First-principles data

DFT-LDA predicts that a 2D form of MnSnSe4 in P2/m (1 layer thick) has a calculated band gap of 0.00 eV.
HSEsol+SOC gives the (10-10) YSc2S3 surface in P-3m1 (thickness t = 6.4 Å) a calculated band gap of 0.00 eV.
HSE06 hybrid DFT gives the (100) Hf2IrSi2 surface in Immm (thickness t = 7.5 Å) a calculated band gap of 0.00 eV.
HSE06 hybrid DFT predicts that CaMgCo3O8 in Cm has a calculated band gap of 1.14 eV.
HISS gives La8Al2Ge in C2/m a calculated band gap of 0.00 eV.
r2SCAN meta-GGA gives the (100) Pd3Ag8 surface in C2/m (thickness t = 8.6 Å) a calculated band gap of 0.00 eV.
rVV10 gives TiS2 in P63mc (remark: doubtful: the gap is so narrow that the bands may be crossed or inverted) a calculated band gap of 0.05 eV. Experimentally, TiS2 (C6, P-3m1) has an optical gap of 0.7 eV (298 K, Ti1+xS2, x near 0).
HSE06 hybrid DFT predicts that the (001) LaZr2Sn surface in Cmcm (thickness t = 8.8 Å) has a calculated band gap of 0.00 eV.
r2SCAN meta-GGA predicts that the (100) WPd3 surface in Pmmn (thickness t = 9.0 Å) has a calculated band gap of 0.00 eV.
HSEsol predicts that the (100) Rh4CoNi5 surface in C2/m (thickness t = 12.8 Å) has a calculated band gap of 0.00 eV.
PBEsol+D3 predicts that Au2ZnGeS4 in Pmn2_1 has a calculated band gap of 0.94 eV.
HSE06 hybrid DFT gives the (110) Ti2CrZn surface in P4/mmm (thickness t = 10.8 Å) a calculated band gap of 0.00 eV.
r2SCAN meta-GGA gives the (11-20) Ti2CSb surface in R-3m (thickness t = 9.6 Å) a calculated band gap of 0.00 eV.
HSE06 hybrid DFT gives the (11-20) Ge2STe surface in R3m (thickness t = 6.0 Å) a calculated band gap of 0.86 eV.
HSE12s predicts that Sr2P2O7 (distrontium diphosphate) in C2/m has a calculated band gap of 7.05 eV.
HSE06 hybrid DFT predicts that MgIn2Se2Te2 in C2 has a calculated band gap of 1.91 eV.
PBEsol+SOC predicts that the (111) Cs2NpBr6 surface in Fm-3m (thickness t = 12.7 Å) has a calculated band gap of 0.37 eV.
r2SCAN meta-GGA predicts that Ti4IrCu in P4/mmm has a calculated band gap of 0.00 eV.
mBEEF gives a 2D form of Hf3S5Te in P31m (N = 2 layers) a calculated band gap of 1.18 eV.
DFT (PBEsol) gives CaY3 in P6_3/mmc a calculated band gap of 0.00 eV.
HISS+SOC predicts that InGa4AlSb6 in Cm has a calculated band gap of 0.84 eV.
HSE06 hybrid DFT predicts that the (110) Ta4MoCr surface in P4/mmm (thickness t = 4.5 Å) has a calculated band gap of 0.00 eV.
HISS gives the (110) Cd2Mn3O8 surface in C2/m (thickness t = 5.0 Å) (remark: not the ground state) a calculated band gap of 3.31 eV.
DFT-LDA gives a (101)-oriented surface of FeSi2 (iron disilicide) in P4/mmm (thickness t = 11.9 Å) a calculated band gap of 0.00 eV. In experiments on bulk FeSi2 (β, Cmce), the band gap is 0.85 eV (direct, approximate).
DFT (PBEsol) predicts that the (11-20) Sc2AsSb surface in R-3m (thickness t = 5.9 Å) has a calculated band gap of 0.00 eV.
HSE06 hybrid DFT predicts that the (001) YWN3 surface in Cmcm (thickness t = 9.0 Å) has a calculated band gap of 2.49 eV.
HSE06 hybrid DFT gives the (10-10) PtAg5 surface in P-62m (thickness t = 8.5 Å) a calculated band gap of 0.00 eV.
HSE06 hybrid DFT predicts that the (11-20) surface of CaPdCuGa in R3m (12.8 Å film) has a calculated band gap of 0.00 eV.
r2SCAN meta-GGA predicts that CuBS2 in P2_1 has a calculated band gap of 1.24 eV. Experiment gives CuBS2 (I-42d) a band gap of 3.61 eV (powder, UV-Vis diffuse reflectance).
HSE12s gives the (100) BaAg2Bi2 surface in P4/nmm (thickness t = 9.9 Å) a calculated band gap of 0.00 eV.
HSEsol predicts that a 2D form of Sb6S3Se2Te4 in Cm (N = 2 layers) has a calculated band gap of 0.77 eV.
DFT (PBEsol) predicts that the (010) Ag2SnSe3 surface in Imm2 (thickness t = 12.6 Å) has a calculated band gap of 0.00 eV. In the lab, bulk Ag2SnSe3 (phase not stated) shows a band gap of 0.81 eV (293 K, photoelectric gap, photoconductivity).